Pb6S2SeTe3 (C2/m) | SevenNet-0 (machine-learned potential) | V/N 31.7 Å³/atom
orthorhombic carbon ditelluride (CTe₂) (Cmce) | r2SCAN+rVV10 | V/N 33.6 Å³/atom
tetragonal As₃S₃O₂ (I4/mmm) | r2SCAN+D3(BJ) | V/N 15.9 Å³/atom
orthorhombic VBr₂Cl (Ama2) | r2SCAN+rVV10 | V/N 26.4 Å³/atom
Zr3O (R-3c) | HSE06 | V/N 17.8 Å³/atom [expt.: volume 17.83 Å³/atom (diffraction)]
monoclinic In₅Cu₂Ag (Cm) | HSE12 | V/N 20.8 Å³/atom
HfFe4Zr (F-43m), +1% uniaxial strain along [001] | PET-OMat-S (machine-learned potential) | V/N 14.3 Å³/atom
monoclinic Pt₂SnHfS₈ (P2/m) | vdW-DF3-opt1 | V/N 20.1 Å³/atom